{"formula": "V2Ti", "sg": "Fd-3m", "case": "[111] axis strained uniaxially by +1.5%", "xc": "optB88-vdW", "DOS within ~0.2 eV of E_F [states/eV per atom]": 2.497}
{"formula": "GaAl2PAs2", "sg": "P3m1", "xc": "PBE", "unit-cell parameter a [Å]": 4.002, "cell parameter along the c axis [Å]": 9.801, "calculated density [g/cm^3]": 3.719, "nearest-neighbor distance averaged over all atoms [Å]": 2.429, "minimum first-shell coordination distance d_min of As [Å]": 2.460, "longest As–neighbour distance in the first coordination sphere [Å]": 2.488}
{"formula": "ordered Ge1.5Si1.5N4", "sg": "Pm", "case": "(001)-plane biaxial strain: +2.25%", "xc": "WC", "calculated energy band gap [eV]": 2.8}
{"formula": "AlInGaN3", "sg": "P4mm", "xc": "PET-OMat-S (machine-learned potential)", "E_form [eV per atom]": -0.2}
{"formula": "Cu2As", "sg": "P4/nmm", "xc": "r2SCAN", "volume [Å^3/atom]": 14, "observed": "volume 14.21 Å³/atom (diffraction)"}
{"formula": "ordered Ga0.75In0.25Sb", "sg": "P3m1", "xc": "PBE", "remark": "doubtful: it includes the strain energy of another functional's geometry", "E_form [eV per atom]": -0.1}
{"formula": "ordered Hf0.5Ti0.5C", "sg": "P4/mmm", "xc": "WC", "DOS within ~0.2 eV of E_F [states/eV per atom]": 0.153, "mean Fermi speed [10⁵ m/s]": 5.255}
{"formula": "eitelite MgNa2C2O6", "xc": "r2SCAN", "volume [Å^3/atom]": 10, "observed": "volume 10.54 Å³/atom (diffraction)"}
{"formula": "SnTiSr2O6", "sg": "P4/mmm", "xc": "HSE06", "calculated energy band gap [eV]": 3.3}
{"formula": "Ga5CuS8", "sg": "P-42m", "xc": "r2SCAN", "remark": "doubtful: it includes the strain energy of another functional's geometry", "E_form [eV per atom]": -0.8}
{"formula": "Hf2Ba2P3Br3", "sg": "P-6m2", "xc": "PET-MAD-S 1.6 (machine-learned potential)", "E_form [eV per atom]": -1.4}
{"formula": "NbIr2BiS8", "sg": "Pmn2_1", "case": "(001) biaxial strain, ε_∥ = +2%, ε_⊥ = 0", "xc": "PBE+D3(BJ)", "strain energy E_s [meV/atom]": 10.01, "mean in-plane normal stress in the tension-positive convention [GPa]": 3.853}
{"formula": "BiSc", "sg": "Fm-3m", "case": "in the ScSb lattice", "xc": "LDA", "nearest-neighbor distance averaged over all atoms [Å]": 2.877, "avg. NN distance at the Bi site (6 neighbors) [Å]": 2.877}
{"formula": "hexagonal VBaSe3", "case": "spin polarization neglected", "xc": "PBE", "DOS within ~0.2 eV of E_F [states/eV per atom]": 0.990, "energy difference E − E_FM (reference initialized as FM) [meV per V atom]": 118.3}
{"formula": "CuMnAl2", "sg": "P4/mmm", "xc": "PBE", "DOS within ~0.2 eV of E_F [states/eV per atom]": 0.400, "mean Fermi speed [10⁵ m/s]": 4.448, "spin polarisation of the electronic states near the Fermi level [%]": -2.20, "maximum local spin moment [Bohr magnetons]": 2.229}
{"formula": "ordered BaZr0.5Ti0.5O3", "sg": "P4/mmm", "case": "+3% axial strain along [110] at fixed cross-section", "xc": "rigid-ion Morse (force field)", "strain energy E_s [meV/atom]": 10.95, "applied uniaxial stress (σ > 0 for tension) [GPa]": 8.174}